Simulation summary

rhombohedral TlBi (R-3m)
functional: GGA-PBEsol
atomic volume: 29.8 Å³ per atom

hexagonal NbN (P63mc)
functional: r²SCAN
electronic density of states near the Fermi level (within about 0.2 eV): 0.257 states/eV per atom
⟨vF⟩: 3.185 10⁵ m/s

tetragonal RuCoAl2 (P4/mmm)
functional: GGA-PBE
electronic density of states near the Fermi level (within about 0.2 eV): 0.571 states/eV per atom
⟨vF⟩: 3.818 10⁵ m/s

orthorhombic CdHgSTe (Pmm2)
functional: r²SCAN
a-axis lattice constant: 4.430 angstrom
unit-cell edge length b: 4.435 angstrom
c lattice constant: 6.184 angstrom
mass per unit volume: 6.460 g cm⁻³
mean NN distance: 2.649 angstrom
shortest center-to-vertex distance in the Cd coordination polyhedron: 2.584 angstrom

rutile GeO2, uniaxial strain ∥ [100]: -2%
functional: GGA-PBEsol
wavenumber of the lowest-lying optical phonon at the Brillouin zone centre (negative if imaginary): 155.7 cm^-1
average electronic part of the relative permittivity: 4.398
direction-averaged n(0): 2.097
experimental value: unstrained GeO2 (P42/mnm): electronic permittivity = 4.1 (in the basal plane); unstrained GeO2 (tetragonal, rutile, P42/mnm): refractive index = 2.05

rhombohedral RbLiTaNbO6 (R3), constrained to the KLiTaNbO6 lattice
functional: GGA-PBE
average electron effective mass: 1.27 mₑ

L10 PtZn (P4/mmm)
functional: RPBE
bulk modulus B0: 161 GPa

tetragonal CsAg2In2As3 (P-4m2), +0.75% (001) biaxial strain
functional: GGA-PBEsol
E(ε) − E(0): 0.491 meV atom⁻¹
average in-plane stress (tensile positive): 0.344 GPa

orthorhombic GeSe2 (Fdd2)
functional: GGA-PBE
calculated minimum direct energy gap: 1.551 eV
experimental value: GeSe2 (P21/c): band gap = 2.5 eV (crystalline)

vacancy-ordered double perovskite Rb2TeCl6, -3.6% (001) biaxial strain
functional: LDA
atomic volume: 25.4 Å³ per atom
experimental value: unstrained Rb2TeCl6 (Fm-3m): volume = 29.77 Å³/atom (diffraction)

orthorhombic CaAgO2 (Cmme), uniaxial strain ∥ [001]: +2.4%
functional: MACE-MPA-0 (machine-learned potential)
E(ε) − E(0): 2.404 meV atom⁻¹
uniaxial stress (tension positive): 2.300 GPa

θ-CuGa2, +1.5% (001) biaxial strain
functional: LDA
a-axis lattice constant: 2.832 angstrom
c lattice constant: 5.600 angstrom
mass per unit volume: 7.507 g cm⁻³
mean NN distance: 2.491 angstrom
shortest center-to-vertex distance in the Ga coordination polyhedron: 2.466 angstrom
longest center-to-vertex distance in the Ga coordination polyhedron: 2.832 angstrom
experimental value: unstrained CuGa2 (θ, tetragonal, P4/mmm): a = 2.83, c = 5.839 Å

orthorhombic FeCoB2 (Pmn21), -0.5% (010) biaxial strain
functional: revPBE
atomic volume: 8.0 Å³ per atom

C15 HfZn2 (Fd-3m)
functional: revPBE
atomic volume: 16.9 Å³ per atom
experimental value: volume = 16.34 Å³/atom (diffraction)

rutile TiO2, -1.5% (100) biaxial strain
functional: LDA
atomic volume: 10.0 Å³ per atom
experimental value: unstrained TiO2 (P42/mnm): volume = 10.39 Å³/atom (300 K, diffraction)

orthorhombic RhCu (Pmma), +2.4% [010] uniaxial strain, lateral dimensions fixed
functional: MACE-MPA-0 (machine-learned potential)
E(ε) − E(0): 5.487 meV atom⁻¹
uniaxial stress (tension positive): 5.296 GPa

monoclinic Ti3PtSi4 (Pm), uniaxial strain ∥ [001]: -3%
functional: GGA-PBEsol
electronic density of states near the Fermi level (within about 0.2 eV): 0.654 states/eV per atom
E(ε) − E(0): 4.313 meV atom⁻¹
uniaxial stress (tension positive): -2.852 GPa

wurtzite InAs (P63mc)
functional: HSE06
calculated Eg: 0.19 eV
experimental value: InAs (wurtzite, P63mc): band gap = 0.48 eV (nanostructure, 10 K, polarized photocurrent spectroscopy)

tetragonal Pb2TiSnO6 (P4/mmm)
functional: GGA-PBE
average electron effective mass: 0.29 mₑ

rhombohedral GeSi4 (R3m), +0.75% (0001) biaxial strain
functional: GGA-PBEsol
strain perpendicular to the (0001) plane: -0.314 %

monoclinic In2GaAlN4 (Pm)
functional: PET-OMat-S (machine-learned potential)
heat of formation: -0.38 eV per atom

orthorhombic Sn2GeSi (Pmm2)
functional: GGA-PBE
atomic volume: 28.8 Å³ per atom

rhombohedral TlGa3AlSb5 (R3m)
functional: PET-MAD-S 1.6+D3(BJ) (machine-learned potential)
elastic stiffness constant C44: 21.01 GPa
Poisson's ratio νH in the Hill approximation: 0.284
longitudinal wave speed cL in a polycrystal: 3.724 km s⁻¹
aggregate shear-wave velocity VS: 2.046 km s⁻¹
Debye temperature from elastic constants: 218.2 K

NaYSe2 (R-3m)
functional: GGA-PBEsol
heat of formation: -1.72 eV per atom